ordered Si0.5Sn0.5 in P63mc by DFT-PBEsol → V/N 26.9 Å^3/atom
MgV2P2O10 in C2/m, -1% uniaxial strain along [010] by PBEsol+DMFT → calculated E_gap 1.43 eV
Ti6NiAl in Pm-3, -1% biaxial strain parallel to (001) by r2SCAN+rVV10 → DOS within ~0.2 eV of E_F 1.245 states/eV per atom, strain energy per atom 2.206 meV atom⁻¹, mean in-plane stress (negative in compression) -2.288 GPa
Mg7S2Se2Te3 in R3m, -1.5% biaxial strain parallel to (11-20) by DFT-HSE06 → calculated min. direct gap 2.339 eV, strain energy per atom 3.069 meV atom⁻¹, mean in-plane stress (negative in compression) -1.140 GPa
Ag7Cu in Pmmm by EAM (force field) → G_Hill 31.59 GPa, aggregate Young's modulus Y (VRH) 86.49 GPa, total energy with respect to the P4/mmm structure 5.53 meV atom⁻¹, Poisson's ratio (Hill) 0.369, longitudinal sound velocity v_l (polycrystalline) 3.838 km/s, transverse wave speed c_T in a polycrystalline solid 1.749 km/s
Pb4SrTe5 in R-3m, -0.8% biaxial strain parallel to (0001) by DFT-r2SCAN → hole effective mass (harmonic mean over directions) 0.189 m0, strain energy per atom 0.879 meV atom⁻¹, mean in-plane stress (negative in compression) -0.483 GPa
WMoIrCu in Pmm2 by rSCAN → calculated E_gap 0.00 eV
NaBiTi2O6 in R3, -1.2% biaxial strain in the (0001) plane by DFT (LDA) → calculated min. direct gap 2.656 eV; vs observed: unstrained Bi0.5Na0.5TiO3 (rhombohedral perovskite, R3c): band gap 3.3 eV
C3IN in P21/m by rev-vdW-DF2 → hole effective mass (harmonic mean over directions) 1.898 m0
MnI3 in P63/mcm by vdW-DF-C09 → calculated E_gap 0.00 eV
Zr2Si in I4/mcm, +1.5% strain along the [001] axis, no transverse cell relaxation by DFT-r2SCAN → DOS within ~0.2 eV of E_F 0.503 states/eV per atom, strain energy per atom 3.370 meV atom⁻¹, uniaxial tensile stress (negative in compression) 3.619 GPa
vacancy-ordered double perovskite Rb2SeBr6, uniaxial strain ε = -1.2% along [111] by DFT (LDA) (remark: doubtful) → conduction-band effective mass 0.41 m0
ordered Cs1.5Li0.5PdH2 in Amm2 by DFT-PBEsol → conduction-band effective mass 0.33 m0
ZrTi2N in Cmmm by DFT-r2SCAN → calculated E_gap 0.00 eV
ScCu2Al3 in P6/mmm by PET-OMat-S (machine-learned potential) → E_f -0.33 eV per atom
Cd2PbSe2Te in P3m1 by HSEsol → strong-absorption onset (α = 10 μm⁻¹) 2.132 eV, reflectance at 589 nm 29.41 %, refractive index at a wavelength of 589 nm 3.311, imaginary part of the refractive index at 589 nm 0.421, refractive index at a wavelength of 193 nm 1.518, imaginary part of the refractive index at 193 nm 1.526